Formula; Space group; Case; Functional; Remark; Net magnetic moment [μB per atom]; expt.
MnFeCo6; P4/mmm; -; DFT-PBE; doubtful; 1.72; -
L12 trinickel aluminide; -; -; optB88-vdW; -; 0.17; net moment 0.0563 μB/atom (at a low temperature)
hexagonal Se₄TaV; P6̄m2; in the ferromagnetic phase; DFT-PBE; -; 0.17; -
hexagonal HfMn₆Sn₆; P6/mmm; -; DFT-PBEsol; -; 0.98; -
rhombohedral Bi₂Fe₂O₇Sr; R32; -; DFT (r2SCAN); -; 0.00; -
MnZnTe2; R3m; -; DFT (LDA); not the ground state; 1.20; -
tetragonal CoCu₄Ni₂Pt; P4/mmm; -; DFT-PBEsol; -; 0.32; -
hexagonal MoS₂Se₂V; P6̄m2; lattice fixed to that of MoReS₂Se₂; PBE+D3(BJ); -; 0.12; -
MnVO4; P21/c; +2.4% biaxial strain in the (010) plane; DFT (LDA); -; 0.62; -
V4RuNi2Ge8; P-4m2; -; DFT-PBE; -; 0.00; -
Mg3FeTe4; P-4m2; -; revPBE; -; 0.00; -
cubic Ni₂PdSn; F4̄3m; lattice fixed to that of Ni₂CuSn; r2SCAN+rVV10; -; 0.00; -
LuLaFe4; F-43m; -; DFT-PBEsol; -; 1.24; -
Fe2PtPd; P4/mmm; spins alternating (100) planes; PW91; -; 0.00; -
monoclinic Hf₃S₈V; P2/m; -; PBE+D3(BJ); -; 0.08; -
Be3TlNiF9; P-6c2; -; DFT (r2SCAN); -; 0.14; -